First-principles data

Formula, Space group, Case, Method, Result, experiment
SrMo2Si2C, "P4/mmm, No. 123", -, r2SCAN, lattice constant a 4.212 Å; lattice constant c 5.596 Å, -
CaAu4Ag2, I4/mmm, -, r2SCAN, lattice constant a 7.139 Å; lattice constant c 5.375 Å; density 12.65 g/cm³; mean distance to the nearest neighbour 2.813 Å; shortest distance between two atoms 2.687 Å, -
Sc4Co3Zn, "P4/mmm, No. 123", "silver at the zinc position, 1 out of 4", r2SCAN, lattice constant a 3.174 Å; lattice constant c 13.04 Å; mean distance from the doped site to its 14 nearest neighbours 3.061 Å; change in volume per atom 0.615 %, -
NbSn3S8, "P3m1, No. 156", "bromine at the sulfur position (site 3 of 8), 1 out of 24", r2SCAN+D3(BJ), lattice constant a 3.610 Å; lattice constant c 23.95 Å; mean distance from the doped site to its 3 nearest neighbours 2.840 Å; change in volume per atom 1.369 %, -
BeCdSe2, "Pmn21, No. 31", "gold at the beryllium position, 1 out of 8", r2SCAN, lattice constant a 3.977 Å; lattice constant b 8.126 Å; lattice constant c 5.650 Å; mean distance from the doped site to its 4 nearest neighbours 2.577 Å; change in volume per atom 2.441 %, -
V6MoFe, "Pm-3, No. 200", -, r2SCAN, lattice constant a 4.726 Å, -
Sr2Cu, "Pnma, No. 62", "barium at the strontium position (site 1 of 2), 1 out of 16", r2SCAN, lattice constant a 6.965 Å; lattice constant b 4.325 Å; lattice constant c 15.68 Å; mean distance from the doped site to its 3 nearest neighbours 3.265 Å; change in volume per atom 1.194 %, -
In6AlAs6Sb, "R3m, No. 160", -, r2SCAN, lattice constant a 4.320 Å; lattice constant c 74.32 Å, -
Nb2Ru3Al, "P4/mmm, No. 123", -, r2SCAN, lattice constant a 3.110 Å; lattice constant c 9.281 Å; density 9.543 g/cm³; mean distance to the nearest neighbour 2.676 Å; shortest distance between two atoms 2.653 Å, -
Y6Co2Zn, Immm, "Hf substituting for Y (13-fold site), 1 in 24", r2SCAN, lattice constant a 9.297 Å; lattice constant b 9.545 Å; lattice constant c 9.766 Å; mean distance from the doped site to its nearest neighbour 2.453 Å; change in volume per atom -1.115 %, -
InGeBr3, "P-1, No. 2", -, PBEsol, lattice constant a 7.141 Å; lattice constant b 7.141 Å; lattice constant c 8.467 Å, -
Mn2CoGe, "F-43m, No. 216", -, r2SCAN, lattice constant a 5.953 Å; density 7.600 g/cm³; mean distance to the nearest neighbour 2.578 Å; mean distance from Ge to its 8 nearest neighbours 2.578 Å, "a = 5.8 Å (polycrystal, powder XRD)"
LuSi2NbO8, "I-4, No. 82", -, HSE06, lattice constant a 4.703 Å; lattice constant c 10.57 Å, -
PdNi2, "Immm, No. 71", "platinum at the nickel position, dopant: Pt, 5.56%", PBEsol, lattice constant a 2.613 Å; lattice constant b 3.557 Å; lattice constant c 7.811 Å; mean distance from the doped site to its 12 nearest neighbours 2.604 Å; change in volume per atom 1.687 %, -
In3Al3PAs5, "R3, No. 146", -, r2SCAN, lattice constant a 7.152 Å; lattice constant c 20.41 Å, -
EuLaI4, C2/c, -, PBEsol, lattice constant a 10.04 Å; lattice constant b 14.48 Å; lattice constant c 7.450 Å, "b = 14.791 Å (single crystal, 293 K, single-crystal X-ray diffraction, on the paper's own axes)"